SrNbO3 (strontium niobium oxide) in R-3c, (11-20) face, 11.4 Å thick film / DFT (LDA) (remark: doubtful: it includes the strain energy of another functional's geometry) / E_surf: 1.69 J/m2
MnFe2Ni intermetallic in I4/mmm, (100) face, 5.2 Å thick film / MEAM (force field) / E_surf: 2.08 J/m2
Ti5NbCN5 in P3m1, neutral vacant carbon site, 48-atom supercell, referenced to the pure elements / r²SCAN+SOC (remark: doubtful: it includes the strain energy of another functional's geometry) / formation energy: 1.43 eV
La6Sn3O2 (lanthanum tin oxide) in I4/mmm, (101) face, 4.8 Å thick film / WC / near-Fermi-level density of states (DOS, window half-width ≈ 0.2 eV): 1.250 states/eV per atom
Ir3Cu intermetallic in P4/mmm, neutral antisite copper on the iridium sublattice (next to 12 Ir), copper-rich, 32 atoms/cell / DFT-HSE06 (remark: doubtful: it includes the strain energy of another functional's geometry) / formation energy: 1.19 eV
CuSn2 intermetallic in Fm-3m / r²SCAN+SOC / formation energy: 0.10 eV per atom
BaCuSi (barium copper silicide) in P4/nmm / DFT-HSE06 / near-Fermi-level density of states (DOS, window half-width ≈ 0.4 eV): 0.431 states/eV per atom
SrAu3Sn3 in Pmmn / r²SCAN+SOC / near-Fermi-level density of states (DOS, window half-width ≈ 0.4 eV): 0.310 states/eV per atom
Zr5NbB4C in C2/m / HSE03 / near-Fermi-level density of states (DOS, window half-width ≈ 0.4 eV): 0.329 states/eV per atom / E_mix (ref. Zr5NbC5 and Zr5NbB5, both C2/m): 0.659 meV/atom
(11-20) Ti2Cr2C3N surface in R-3m, 7.3 Å thick film / DFT-PBEsol / near-Fermi-level density of states (DOS, window half-width ≈ 0.2 eV): 0.556 states/eV per atom
(100) InGa4P4Sb surface in Imm2, 4.0 Å thick film / DFT-r2SCAN / E_surf: 0.55 J/m2
scheelite-type calcium molybdenum oxide / DFT (LDA) / computed max. energy gap near EF: 3.375 eV / computed energy separation between the highest filled and lowest empty states: 3.375 eV; vs measured: band gap = 3.87 eV (powder, optical band gap)